With r2SCANh, we obtain for monoclinic LiNb10O18 [P21/c, monoclinic] a formation energy of -2.68 eV per atom.

With MPB, on r2SCAN with the gap of G0W0 from r2SCAN, we obtain for orthorhombic Y3TaO7 [C2221, orthorhombic] (gap: G0W0) a shortest wavelength at which a waveguide's dispersion is anomalous of 543 nm.

With DFT-r2SCAN, we obtain for CuGa2AsSe2 [I-4m2] a shear modulus of 36 GPa and a Young's modulus of 92 GPa.

With DFT-r2SCAN, we obtain for tetragonal Ca3Nb2O8 [I41/a, tetragonal] a bulk modulus of 123 GPa.

Calculations on monoclinic Sc2Mo [C2/m, monoclinic] with DFT-r2SCAN yield a shear modulus of 34 GPa and a Young's modulus of 88 GPa.

With DFT-r2SCAN, we obtain for orthorhombic NbPt5 [Cmmm, orthorhombic] a magnetic moment of 0.00 μB per atom.

With DFT-r2SCAN, we obtain for tetragonal Si2BAs [I-42d, tetragonal] a lattice thermal conductivity along a at 300 K by the Boltzmann equation in r2SCAN of 89.42 W/(m K), a lattice thermal conductivity along b at 300 K by the Boltzmann equation in r2SCAN of 89.42 W/(m K), a lattice thermal conductivity along c at 300 K by the Boltzmann equation in r2SCAN of 87.32 W/(m K), a free path beyond which half of the heat is carried at 300 K by the Boltzmann equation in r2SCAN of 417.0 nm, a mean lattice thermal conductivity with one isotope of each element at 300 K by the Boltzmann equation in r2SCAN of 90.98 W/(m K) and a share of the heat-carrying phonons' scattering that is by four-phonon collisions at 300 K by the Boltzmann equation in r2SCAN of 4.6 %.

With AMSET (on r2SCAN's bands), we obtain for tetragonal TlGaTe2 [I4/mcm, tetragonal] a mobility of electrons in the photodiode of 32.4 cm²/(V s) and a mobility of holes in the photodiode of 23.1 cm²/(V s).

Calculations on orthorhombic YCuSi2(110) surface [Cmcm, orthorhombic] with DFT-r2SCAN yield a surface energy of 1.27 J/m².

Calculations on orthorhombic Ni2BiS [Pmma, orthorhombic] with DFT-r2SCAN yield a volume of 18.3 Å³ per atom.

Calculations on monoclinic Sr5CaO6(131) surface [C2/m, monoclinic] with G0W0 from r2SCAN, with the vacuum from r2SCAN yield an ionisation energy by G0W0 of 5.34 eV and an electron affinity by G0W0 of -0.36 eV.

With DFT-r2SCAN, we obtain for orthorhombic BaPdAs2 [Cmcm, orthorhombic] a volume of 23.6 Å³ per atom.

Calculations on monoclinic KTiPSe5(001) surface [C2/m, monoclinic] with r2SCAN+rVV10 yield an ionization energy of 5.78 eV.

Calculations on rhombohedral K2Sn2O3 [R-3m, rhombohedral] with DFT-HSE06 yield a volume of 21.6 Å³ per atom. Measurements on K2Sn2O3 (R-3m) find a volume of 21.28 Å³/atom (diffraction).

Calculations on triclinic Mg4ZrN4 [P-1, triclinic] with r2SCAN+rVV10 yield a largest acousto-optic figure of merit for longitudinal sound of 1.39 10⁻¹⁵ s³/kg, a largest Brillouin figure n⁷p²/ρv of 146 10⁻⁹ m² s/kg, a change of the mean refractive index with pressure of 0.51 10⁻³ per GPa and a largest stress-optic coefficient of 8.73 per TPa.

With Boltzmann equation in the hybrid HSE06, we obtain for orthorhombic Y3AuO [Pnma, orthorhombic] (temperature: 300) (remark: without scattering by electrons; metallic, and in good metals electrons carry most of the heat; the lattice part leaves out scattering by electrons, so may be too high) a mean lattice thermal conductivity at 300 K by the Boltzmann equation in HSE06 of 2.98 W/(m K), a lattice thermal conductivity in its worst direction at 300 K by the Boltzmann equation in HSE06 of 2.65 W/(m K) and a ratio of the best direction's lattice thermal conductivity to the worst's at 300 K by the Boltzmann equation in HSE06 of 1.25.

Calculations on monoclinic Sr5Ga6O14 [P21/c, monoclinic] with DFT-HSE06 yield a volume of 14.6 Å³ per atom.

With AMSET without the carriers' screening of phonons (r2SCAN's bands fitted to HSE06's, with spin-orbit coupling), we obtain for monoclinic Ca2P2Se6 [P21/c, monoclinic] a mobility of electrons at 600 K by AMSET of 2 cm²/(V s), a peak power factor with electrons at 600 K by AMSET of 4.5 μW/(cm K²), a Seebeck coefficient with 10¹⁹ electrons per cm³ at 600 K by AMSET of -511 μV/K, a peak figure of merit with electrons at 600 K for an assumed lattice of 0.24, a mobility of electrons at 600 K by AMSET along the second-best axis of 1 cm²/(V s) and a rate at which polar phonons scatter electrons in the pure crystal at 600 K of 452.7 per ps.

With optB86b-vdW, we obtain for monoclinic La5Se7 [C2/m, monoclinic] a magnetic moment of 0.00 μB per atom.

Calculations on the (0001) surface of Ti6Ga2C [P-3m1] with DFT-r2SCAN yield a work function of 4.21 eV.

With r2SCAN+rVV10, we obtain for rhombohedral CsBeCl3 [R3m, rhombohedral] a formation energy of -2.00 eV per atom.

Calculations on monoclinic Sr2PdAl2(111) surface [C2/c, monoclinic] with DFT-r2SCAN yield a surface energy of 0.80 J/m².

With DFT-r2SCAN, we obtain for V2AlC MAX phase [P63/mmc] a bulk modulus of 186 GPa. Measurements on it find a bulk modulus of 201 GPa (MAX phase).

Calculations on cubic CdIn2S4 [Fd-3m, cubic] with TASK yield a theoretical excess of the least direct gap over the band gap in TASK of 0.15 eV.